NiSi2 (nickel silicide), thin film exposing the (111) face, thickness ~12 Å, Cu replacing the outermost Si atoms by revPBE → near-Fermi-level density of states (DOS, window half-width ≈ 0.2 eV) 0.317 states/eV per atom
Mn-Au compound MnAu2 [I4/mmm, No. 139] by PBE → near-Fermi-level density of states (DOS, window half-width ≈ 0.2 eV) 0.298 states/eV per atom, mean Fermi speed 8.472 10⁵ m/s, spin polarization near the Fermi level -1.07 %, largest local magnetic moment (spin contribution) 3.877 Bohr magnetons [lab value: ordered moment 3.5 μB (for Mn)]
PtPdSi (platinum palladium silicide) [I-4m2, No. 119], (100) slab, t_film = 12.1 Å by PBEsol → near-Fermi-level density of states (DOS, window half-width ≈ 0.2 eV) 0.314 states/eV per atom
NbSTe [R3m] by LDA → near-Fermi-level density of states (DOS, window half-width ≈ 0.2 eV) 0.828 states/eV per atom, mean Fermi speed 3.299 10⁵ m/s
WMo [Cmmm] by PBE → near-Fermi-level density of states (DOS, window half-width ≈ 0.2 eV) 0.547 states/eV per atom, mean Fermi speed 7.615 10⁵ m/s
Fe-Ni compound Fe2Ni3 [Immm, No. 71], (001) slab, t_film = 6.3 Å by PBE → near-Fermi-level density of states (DOS, window half-width ≈ 0.2 eV) 1.121 states/eV per atom, spin polarization near the Fermi level -73.35 %, largest local magnetic moment (spin contribution) 2.725 Bohr magnetons
PtPdSi2 (platinum palladium silicide) [Pmc21, No. 26], (010) slab, t_film = 18.2 Å by PBEsol → near-Fermi-level density of states (DOS, window half-width ≈ 0.2 eV) 0.427 states/eV per atom
rocksalt YSb [Fm-3m, No. 225] by PBEsol → near-Fermi-level density of states (DOS, window half-width ≈ 0.2 eV) 0.147 states/eV per atom
RhPb2 [I4/mcm], (101) surface, 11.0 Å film by WC → near-Fermi-level density of states (DOS, window half-width ≈ 0.2 eV) 0.646 states/eV per atom
Mn(110) slab [Fm-3m, No. 225], t_film = 8.7 Å by PBEsol (remark: doubtful) → near-Fermi-level density of states (DOS, window half-width ≈ 0.2 eV) 1.530 states/eV per atom
1T-TiSe2, atomically thin sheet, 3-layer slab by PBEsol → near-Fermi-level density of states (DOS, window half-width ≈ 0.2 eV) 0.298 states/eV per atom
Na-Bi compound NaBi, thin film exposing the (110) face, parent-cubic {100} orientation, thickness of about 14 Å, with replacement of the outermost sodium by cadmium by LDA (remark: doubtful) → near-Fermi-level density of states (DOS, window half-width ≈ 0.2 eV) 0.465 states/eV per atom
CoCuSi4 (cobalt copper silicide) [R-3m, No. 166] by PBE → near-Fermi-level density of states (DOS, window half-width ≈ 0.2 eV) 0.276 states/eV per atom
TiPdSi2 (titanium palladium silicide) [P21/m, No. 11], (010) slab, t_film = 5.3 Å by PBE → near-Fermi-level density of states (DOS, window half-width ≈ 0.2 eV) 0.735 states/eV per atom
HfTa2Ge2Si4, (001) film, about 13 Å thick (on the ordered crystal's own axes), with Ti for the outermost Si by PBEsol → near-Fermi-level density of states (DOS, window half-width ≈ 0.2 eV) 0.966 states/eV per atom
Fe3CoNi2 [Pmmm], (110) surface, 8.2 Å film by PBE → near-Fermi-level density of states (DOS, window half-width ≈ 0.2 eV) 1.016 states/eV per atom, spin polarization near the Fermi level -67.88 %, largest local magnetic moment (spin contribution) 2.833 Bohr magnetons
Si3CGe2(11-20) slab [P3m1, No. 156], t_film = 7.3 Å by PBEsol → near-Fermi-level density of states (DOS, window half-width ≈ 0.2 eV) 0.230 states/eV per atom
LiMg2Ag [Fm-3m], (110) surface, 9.4 Å film by r2SCAN+rVV10 → near-Fermi-level density of states (DOS, window half-width ≈ 0.2 eV) 0.403 states/eV per atom
FeB-type LaSi [Pnma, No. 62] by PBE+D3 → near-Fermi-level density of states (DOS, window half-width ≈ 0.2 eV) 0.808 states/eV per atom
Co-Al compound CoAl6 [C2/m, No. 12] by PBE → near-Fermi-level density of states (DOS, window half-width ≈ 0.2 eV) 0.436 states/eV per atom
Hf3Ge2 (hafnium germanide) [P4/mbm, No. 127], (100) slab, t_film = 7.1 Å by rVV10 → near-Fermi-level density of states (DOS, window half-width ≈ 0.2 eV) 1.088 states/eV per atom
hexagonal FeGe(10-10) slab, t_film = 10.0 Å by LDA → near-Fermi-level density of states (DOS, window half-width ≈ 0.2 eV) 0.764 states/eV per atom, spin polarization near the Fermi level -40.01 %, largest local magnetic moment (spin contribution) 1.959 Bohr magnetons
Co-Fe-Ni compound Co3Fe2Ni [Pmm2, No. 25], (110) slab, t_film = 8.1 Å by PBE → near-Fermi-level density of states (DOS, window half-width ≈ 0.2 eV) 1.081 states/eV per atom, spin polarization near the Fermi level -73.62 %, largest local magnetic moment (spin contribution) 2.854 Bohr magnetons
HfZrC2 (hafnium zirconium carbide) [P4/mmm, No. 123], (110) slab, t_film = 7.0 Å by PBE → near-Fermi-level density of states (DOS, window half-width ≈ 0.2 eV) 0.198 states/eV per atom
WP [P-6m2] by AM05 → near-Fermi-level density of states (DOS, window half-width ≈ 0.2 eV) 0.380 states/eV per atom, mean Fermi speed 6.861 10⁵ m/s
Mn-Au compound MnAu4 [I4/m, No. 87], (110) slab, t_film = 13.7 Å by PBEsol → near-Fermi-level density of states (DOS, window half-width ≈ 0.2 eV) 0.382 states/eV per atom, spin polarization near the Fermi level -24.96 %
TiZrGe2Si2(110) slab [F222, No. 22], t_film = 6.5 Å by LDA → near-Fermi-level density of states (DOS, window half-width ≈ 0.2 eV) 0.514 states/eV per atom
CoSi2, (111) film, about 9 Å thick, with Ta for the outermost Si by PBEsol → near-Fermi-level density of states (DOS, window half-width ≈ 0.2 eV) 0.501 states/eV per atom
alpha-TiBr3, atomically thin sheet, 1 layer thick by optB88-vdW → near-Fermi-level density of states (DOS, window half-width ≈ 0.2 eV) 0.773 states/eV per atom, spin polarization near the Fermi level 100 %, largest local magnetic moment (spin contribution) 0.971 Bohr magnetons
Ru-Ir compound RuIr [P-6m2, No. 187] by PBE → near-Fermi-level density of states (DOS, window half-width ≈ 0.2 eV) 0.922 states/eV per atom, mean Fermi speed 5.363 10⁵ m/s
TiSi (titanium silicide) [Cmmm, No. 65], (010) slab, t_film = 8.3 Å by r2SCAN → near-Fermi-level density of states (DOS, window half-width ≈ 0.2 eV) 0.751 states/eV per atom
LaY3P4 (lanthanum yttrium phosphide) [I4/mmm, No. 139], (100) slab, t_film = 8.7 Å by PBE (remark: doubtful) → near-Fermi-level density of states (DOS, window half-width ≈ 0.2 eV) 0.050 states/eV per atom